{"compound": "Ag3VO4", "space_group": "#15", "method": "rVV10", "calculated minimum vertical gap between the valence and conduction bands [eV]": 1.04}
{"compound": "K4Ge(P2S6)2", "space_group": "#15", "system": "structure from r2SCAN with the rVV10 vdW correction", "method": "B3LYP", "remark": "it relaxed far from the starting structure", "calculated minimum vertical gap between the valence and conduction bands [eV]": 3.50}
{"compound": "La4InSbS9", "space_group": "#92", "system": "r2SCAN-optimized structure", "expt.": "optical gap 2.07 eV", "method": "B3LYP", "calculated minimum vertical gap between the valence and conduction bands [eV]": 3.62}
{"compound": "In2BP3O12", "space_group": "#176", "method": "PBE+D3", "calculated minimum vertical gap between the valence and conduction bands [eV]": 4.00}
{"compound": "Ba2ZnWO6", "space_group": "Fm-3m", "system": "on the r2SCAN structure", "method": "G0W0 from r2SCAN", "calculated minimum vertical gap between the valence and conduction bands [eV]": 4.85}
{"compound": "tetragonal LaOCl", "space_group": "P4/nmm", "system": "on the r2SCAN structure", "method": "PBE0", "calculated minimum vertical gap between the valence and conduction bands [eV]": 6.44}
{"compound": "6H-perovskite Ba3MgSb2O9", "method": "B3LYP", "calculated minimum vertical gap between the valence and conduction bands [eV]": 4.87}
{"compound": "SrAl2O4", "space_group": "#4", "expt.": "band gap 6.5 eV", "method": "vdW-DF3-opt2", "calculated minimum vertical gap between the valence and conduction bands [eV]": 4.26}
{"compound": "chalcopyrite AgInS2", "space_group": "I-42d", "expt.": "band gap 1.87 eV (tetragonal chalcopyrite)", "method": "r2SCANh", "calculated minimum vertical gap between the valence and conduction bands [eV]": 1.47}
{"compound": "K4Nb2S11", "space_group": "#29", "system": "structure from r2SCAN with the rVV10 vdW correction", "method": "G0W0 from HSE06", "calculated minimum vertical gap between the valence and conduction bands [eV]": 3.09}
{"compound": "spinel Na2WO4", "method": "r2SCAN0", "calculated minimum vertical gap between the valence and conduction bands [eV]": 7.99}
{"compound": "beta-RuP4", "space_group": "P-1", "expt.": "band gap 0.64 eV (h, triclinic, powder, 400 to 550 K, thermal gap, twice the resistivity activation energy, resistivity vs temperature)", "method": "r2SCANh", "calculated minimum vertical gap between the valence and conduction bands [eV]": 2.08}